Computed values

1. Mn3Pt7Au2 in #20: r²SCAN atomic volume 15.4 A^3/atom
2. Nb5V7O30 in #3: r2SCAN+rVV10 atomic volume 12.6 A^3/atom
3. Ba2LaSi2O2N2F5 in #82: r²SCAN atomic volume 14.8 A^3/atom
4. CuTcO4 in #147: r2SCAN+U+rVV10 atomic volume 16.7 A^3/atom
5. Zr8C5O4 in #11: r²SCAN atomic volume 12.6 A^3/atom
6. Na2Cd in #194: r2SCAN+rVV10 atomic volume 28.5 A^3/atom
7. NaSr5Zn6O12 in P21: r²SCAN atomic volume 13.5 A^3/atom
8. Mg5NbRh4 in Cmmm: r²SCAN atomic volume 16.2 A^3/atom
9. Sc3Ti4ReN8 in #8: r²SCAN atomic volume 10.1 A^3/atom
10. calcium peroxide in #58: r2SCAN+rVV10 atomic volume 12.0 A^3/atom
11. niobium digermanide in #139: r²SCAN atomic volume 16.3 A^3/atom
12. strontium gallate in #227: r²SCAN atomic volume 12.6 A^3/atom; vs experiment: SrGa2O4 (P21/c): volume 14.42 Å³/atom (diffraction)
13. BAs3N in P-3: r²SCAN atomic volume 18.3 A^3/atom
14. Ca2Ru2Al2B in #123: r²SCAN atomic volume 19.7 A^3/atom
15. Be2Al5Si2As9 in #5: r²SCAN atomic volume 21.1 A^3/atom
16. Sc6NbTe7Br7 in #5: r2SCAN+D4 atomic volume 31.4 A^3/atom
17. TlPbY15Ni15O56 in #166: r2SCAN+U atomic volume 10.9 A^3/atom
18. WRu15Si16 in #225: r²SCAN atomic volume 12.5 A^3/atom
19. SbO(PO4) in #15: r2SCAN+rVV10 atomic volume 12.3 A^3/atom; vs experiment: volume 12.35 Å³/atom (diffraction)
20. BaPbO2 in #15: r²SCAN atomic volume 20.0 A^3/atom
21. NaSc36As32Te8 in C2/m: r2SCAN+rVV10 atomic volume 21.9 A^3/atom
22. B6O in Cmcm: r²SCAN atomic volume 7.3 A^3/atom; vs experiment: B6O (R-3m): volume 7.34 Å³/atom (diffraction)
23. FeIr2 in Immm: r²SCAN atomic volume 13.6 A^3/atom
24. Ca3PbSnAs2Se2 in #164: r2SCAN+rVV10 atomic volume 26.6 A^3/atom